Calculated properties

Mg2Hg3Te3SSe (C2221) / HSE06 / V/N 31 Å3/atom
PdNb2S2Se4 (C2/m) / rVV10 / V/N 22 Å3/atom
K2SnI6 (P21/c) / PBEsol / V/N 40 Å3/atom
CsRbInBiI6 (R3) / LDA / V/N 45 Å3/atom
SnGeO4 (C2/m) / r2SCAN+D3(BJ) / V/N 13 Å3/atom
ZnIn2Se2S2 (Cmm2) / vdW-DF-C09 / V/N 25 Å3/atom
Cd4Hg4Se2TeS5 (Cm) / Stillinger-Weber (force field) / V/N 27 Å3/atom
MnCo (Pm-3m) / PET-OMat-S (machine-learned potential) / V/N 12 Å3/atom
Nb2VIr5 (Amm2) / r²SCAN / V/N 15 Å3/atom
Pt2Ti2SiGe (P4mm) / PBEsol / V/N 15 Å3/atom
Ag2BrI (P63mc) / PET-OMAD-S+D3(BJ) (machine-learned potential) / V/N 27 Å3/atom
Ba3EuTi4O10 (I4/mmm) / PBEsol / V/N 14 Å3/atom
FeSeS (P213) / PBEsol / V/N 14 Å3/atom
In3GaAlSb5 (Imm2) / MACE-MPA-0+D3(BJ) (machine-learned potential) / V/N 32 Å3/atom
CoNiZn2 (Fm-3m) / PET-OMat-S (machine-learned potential) / V/N 12 Å3/atom
Fe3Pt (P63/mmc) / r²SCAN / V/N 13 Å3/atom; vs lab value: Fe3Pt (Pm-3m): volume 14.49 Å³/atom (diffraction)